Simulation summary

F1 O1 Sb1 (P21/c, No. 14)
functional: r²SCAN+D4
cell volume per atom: 17 Å³/atom
lab value: F1 O1 Sb1 (Pnma): volume 16.62 Å³/atom (diffraction)

ordered CuI0.5Cl0.5 (I-42d, No. 122)
functional: r²SCAN+rVV10
cell volume per atom: 23 Å³/atom

I6 Na1 Sc1 Tl2 (Fm-3m, No. 225)
functional: r²SCAN
cell volume per atom: 41 Å³/atom

B2 Lu1 O6 Sc1 (R-3, No. 148)
functional: r²SCAN
cell volume per atom: 11 Å³/atom

cubic diamond (C)
functional: r²SCAN
cell volume per atom: 6 Å³/atom
lab value: volume 5.67 Å³/atom (313 K, diffraction)

Na8Ni3Ga4 (P-3m1)
functional: r²SCAN+rVV10
cell volume per atom: 28 Å³/atom

Bi1 Te2 (P4/nmm, No. 129)
functional: r²SCAN+rVV10
cell volume per atom: 31 Å³/atom

elpasolite Rb2KFeF6
functional: r²SCAN+U
cell volume per atom: 17 Å³/atom
lab value: volume 17.44 Å³/atom (293 K, diffraction)

ordered Cs0.5Rb0.5Au (Fm-3m, No. 225)
functional: r²SCAN
cell volume per atom: 37 Å³/atom

Ba2 Pd1 (Pnma, No. 62)
functional: r²SCAN
cell volume per atom: 38 Å³/atom

Al2 As3 Na3 (Pmmn, No. 59)
functional: r²SCAN
cell volume per atom: 22 Å³/atom

C1 Pb1 Ti2 (P63/mmc, No. 194)
functional: r²SCAN
cell volume per atom: 16 Å³/atom

LiMgSCl (P4/mmm)
functional: r²SCAN
cell volume per atom: 17 Å³/atom

MgS2 (Ibam)
functional: r²SCAN+D3
cell volume per atom: 18 Å³/atom

As1 Na1 Te2 (R-3m, No. 166)
functional: r²SCAN+rVV10
cell volume per atom: 28 Å³/atom

AcGaAlH (P3m1)
functional: r²SCAN
cell volume per atom: 20 Å³/atom

La3I (P-6m2)
functional: r²SCAN+rVV10
cell volume per atom: 37 Å³/atom

H1 S1 Zr1 (P-6m2, No. 187)
functional: r²SCAN
cell volume per atom: 13 Å³/atom

Mg2PdIn2 (P4mm)
functional: r²SCAN
cell volume per atom: 21 Å³/atom

B6 Ta2 W1 (P6/mmm, No. 191)
functional: rev-vdW-DF2
cell volume per atom: 9 Å³/atom

Cs1 O3 P1 (P21/c, No. 14)
functional: r²SCAN+rVV10
cell volume per atom: 19 Å³/atom

Bi1 Ca2 Tl5 (I4/mmm, No. 139)
functional: r²SCAN
cell volume per atom: 29 Å³/atom

Hf1 S1 (Fm-3m, No. 225)
functional: r²SCAN
cell volume per atom: 17 Å³/atom

KHgScSe3 (Cmcm)
functional: r²SCAN+rVV10
cell volume per atom: 26 Å³/atom